Calculated properties

ordered Cs0.5K0.5AuCl4 in C2, +4.5% shear strain between [010] and [001] by r2SCAN meta-GGA (remark: doubtful) → electron effective mass m* 4.93 m_e
KAgCdS2 in P2/c by DFT (PBEsol) → calculated minimum vertical band gap 2.382 eV; vs observed: KAgCdS2 (alloy, P-3m1): band gap 1.92 eV (diffuse reflectance)
Cu3KRb2Sb2 in R-3m by MACE-MPA-0 (machine-learned potential) → polycrystalline shear modulus in the Voigt-Reuss-Hill approximation 6.00 GPa, aggregate Young's modulus Y (VRH) 16.42 GPa, C11 30.89 GPa, C12 13.13 GPa, C13 15.41 GPa, C33 38.79 GPa
InGaAl6Sb8 in Cm by DFT (PBEsol) → orientationally averaged effective hole mass (harmonic average) 0.149 m_e
C16H4Cl4N4 in P-1, +1% biaxial strain in the (001) plane, other dimensions held by r2SCAN+D3(BJ) (remark: doubtful) → orientationally averaged effective hole mass (harmonic average) 1.599 m_e
PtCo3 in P-6m2 by DFT-LDA → mean density of states in a window of roughly ±0.2 eV centred on E_F 0.902 states/eV per atom, mean Fermi speed 3.425 10⁵ m/s, degree of spin polarisation around E_F -58.25 %, highest spin magnetic moment among all atomic sites 1.690 μB
CdPtVLi in F-43m by DFT (PBEsol) → volume per atom 14.7 A^3/atom
Au5Mo3 in Cmmm, on the lattice of Cr3Au5 by r2SCAN meta-GGA (remark: doubtful) → degree of spin polarisation around E_F 14.20 %, highest spin magnetic moment among all atomic sites 2.035 μB
SnNi3 in I4/mmm by DFT (PBEsol) → volume per atom 12.5 A^3/atom; vs observed: SnNi3 (Fm-3m): volume 13.37 Å³/atom (diffraction)
orpiment (As2S3) in P21/c, -2.4% uniaxial strain along [001] by HSE06+D3(BJ) → calculated band-gap energy 2.73 eV; vs observed: unstrained As2S3 (monoclinic alpha (orpiment), P21/c): band gap 2.7 eV (optical absorption)
Ag3RuHf4 in P4/mmm by r2SCAN meta-GGA → calculated band-gap energy 0.00 eV
NbRb3O4 in I-42m, +4.5% biaxial strain in the (100) plane by SevenNet-l3i5+D3(BJ) (machine-learned potential) → strain energy E_s 9.580 meV/atom, mean in-plane normal stress in the tension-positive convention 1.425 GPa
Al4Ga2Sb3As3 in P3m1 by MACE-MPA-0 (machine-learned potential) → C44 24.56 GPa, isotropic Poisson ratio (VRH) 0.298, empirically estimated Vickers hardness 4.214 GPa, longitudinal acoustic velocity (polycrystalline average) 4.702 km s⁻¹, transverse wave speed c_T in a polycrystalline solid 2.522 km s⁻¹, Debye temperature from elastic constants 281.5 K
Ru2SrGeAs in Fmm2, I4mm order by DFT (PBEsol) (remark: doubtful: it relaxed to a cell whose proportions differ from the given one's by over 8%) → mean density of states in a window of roughly ±0.4 eV centred on E_F 0.492 states/eV per atom
Pd4NiAuIn6 in I4/mmm by r2SCAN meta-GGA → volume per atom 17.5 A^3/atom
Cr2CdSrO8 in I-4m2 by LAK → volume per atom 14.6 A^3/atom
Sc4AsS4 in C2/m, +4.5% uniaxial strain along [100] by DFT (PBEsol) → volume per atom 20.1 A^3/atom
AuK2 in P6/mmm, on the lattice of K2Cu by DFT (PBEsol) → mean density of states in a window of roughly ±0.2 eV centred on E_F 0.361 states/eV per atom, mean Fermi speed 6.702 10⁵ m/s, C11 11.00 GPa, C12 18.95 GPa, C13 1.16 GPa, C33 22.74 GPa
LiAg6Al in P4/mmm by SevenNet-l3i5 (machine-learned potential) → ΔH_f -0.11 eV per atom
Ru6AgRh in P2/m by DFT (PBEsol) → ΔH_f 0.22 eV per atom
PtSe2O8 in C2/m by r2SCAN+rVV10 → ⟨d⟩ from the Se site to its 4 NNs 1.684 Å
ordered In0.125Ga0.875Te0.375Se0.625 in P3m1, +3% biaxial strain in the (0001) plane, other dimensions held by r2SCAN+D3(BJ) → strain energy E_s 15.01 meV/atom, mean in-plane normal stress in the tension-positive convention 2.885 GPa
ordered MoSSe0.5Te0.5, 2D sheet, +0.8% biaxial strain in its plane by DFT-LDA (remark: doubtful) → EA 4.52 eV
SnVS2Se2 in Pm, +4.5% biaxial strain in the (100) plane by rev-vdW-DF2 → magnetic moment per atom 0.10 μB per atom